{"compound": "hexagonal close-packed Ni", "system": "strained +2.25% in shear between [0001] and [1-100]", "expt.": "unstrained Ni (Fm-3m): ordered moment = 0.6 μB (for Ni, reduced to saturation at 0 K)", "method": "rMS-RPBEl", "average DOS within approximately ±0.2 eV of the Fermi level [states/eV per atom]": 1.204, "avg. Fermi velocity vF [10⁵ m/s]": 3.285, "degree of spin polarisation around EF [%]": -73.25, "highest spin magnetic moment among all atomic sites [Bohr magnetons]": 0.713, "strain energy per atom [meV per atom]": 1.206, "τ_shear [GPa]": 1.599}
{"compound": "Te2 V1", "space_group": "P63mc, No. 186", "system": "external pressure of 2 GPa", "method": "rev-vdW-DF2", "average DOS within approximately ±0.2 eV of the Fermi level [states/eV per atom]": 0.720, "degree of spin polarisation around EF [%]": -1.55, "orbital magnetic moment of the most magnetic element [Bohr magnetons]": -0.010}
{"compound": "N4 Zr5", "space_group": "R-3m, No. 166", "method": "HLE17", "average DOS within approximately ±0.2 eV of the Fermi level [states/eV per atom]": 0.523}
{"compound": "Ir7 Ni2 Rh1", "space_group": "P3m1, No. 156", "system": "ε_[0001] = -1.5%, uniaxial", "method": "HSE06 hybrid DFT", "remark": "doubtful: the average over energy may be far from the value at the Fermi level itself, and can even change the other way", "average DOS within approximately ±0.2 eV of the Fermi level [states/eV per atom]": 0.872}
{"compound": "ordered Co2Ge0.5Si0.5", "space_group": "P4/mmm, No. 123", "method": "MS-B86bl", "average DOS within approximately ±0.2 eV of the Fermi level [states/eV per atom]": 1.007, "degree of spin polarisation around EF [%]": -53.49, "highest spin magnetic moment among all atomic sites [Bohr magnetons]": 0.552}
{"compound": "AlB2-type TaB2", "space_group": "P6/mmm", "expt.": "shear modulus = 228 GPa (powder), Young's modulus = 551 GPa", "method": "DFT (PBEsol)", "average DOS within approximately ±0.2 eV of the Fermi level [states/eV per atom]": 0.323, "avg. Fermi velocity vF [10⁵ m/s]": 8.904, "shear modulus (VRH average) [GPa]": 210.4, "E_Hill [GPa]": 517.7, "C11 [GPa]": 620.5, "C12 [GPa]": 159.8}
{"compound": "Ir2 Nb1", "space_group": "Cmcm, No. 63", "system": "at the lattice parameters of CrIr2", "method": "LDA (VWN)", "average DOS within approximately ±0.2 eV of the Fermi level [states/eV per atom]": 0.720}
{"compound": "Ga3 Hg1 Ir4", "space_group": "P4/mmm, No. 123", "method": "HSE06 hybrid DFT", "average DOS within approximately ±0.2 eV of the Fermi level [states/eV per atom]": 0.239}
{"compound": "Hf1 Se6 Sn1 Ta1", "space_group": "Cm, No. 8", "system": "external pressure of 1.5 GPa", "method": "r2SCAN-L", "average DOS within approximately ±0.2 eV of the Fermi level [states/eV per atom]": 0.241}
{"compound": "YCo2NiGa4", "space_group": "R-3m", "system": "-1.5% uniaxial strain along [0001], other dimensions held", "method": "HISS", "average DOS within approximately ±0.2 eV of the Fermi level [states/eV per atom]": 0.337}
{"compound": "Pd7Cd", "space_group": "Fm-3m", "method": "r2SCAN meta-GGA", "remark": "doubtful", "average DOS within approximately ±0.2 eV of the Fermi level [states/eV per atom]": 1.358}
{"compound": "Nb1 O1", "space_group": "Pm-3m, No. 221", "system": "ε_[111] = +1.5%, uniaxial", "method": "r2SCAN meta-GGA", "average DOS within approximately ±0.2 eV of the Fermi level [states/eV per atom]": 0.339, "strain energy per atom [meV per atom]": 2.571, "tension-positive uniaxial stress [GPa]": 4.586}
{"compound": "Zr6AlGaP", "space_group": "P-6", "method": "HSEsol", "average DOS within approximately ±0.2 eV of the Fermi level [states/eV per atom]": 0.599}
{"compound": "Co1 Hf1 Mn1 Rh1", "space_group": "F-43m, No. 216", "method": "revTPSS", "average DOS within approximately ±0.2 eV of the Fermi level [states/eV per atom]": 0.404, "avg. Fermi velocity vF [10⁵ m/s]": 3.655, "degree of spin polarisation around EF [%]": 55.23, "highest spin magnetic moment among all atomic sites [Bohr magnetons]": 3.572}
{"compound": "Pt2Zn", "space_group": "Fd-3m", "method": "HSE06 hybrid DFT", "average DOS within approximately ±0.2 eV of the Fermi level [states/eV per atom]": 0.709}
{"compound": "Ag2 U1", "space_group": "Cmcm, No. 63", "method": "HSE06 hybrid DFT", "average DOS within approximately ±0.2 eV of the Fermi level [states/eV per atom]": 0.586, "degree of spin polarisation around EF [%]": 18.35, "highest spin magnetic moment among all atomic sites [Bohr magnetons]": 2.923}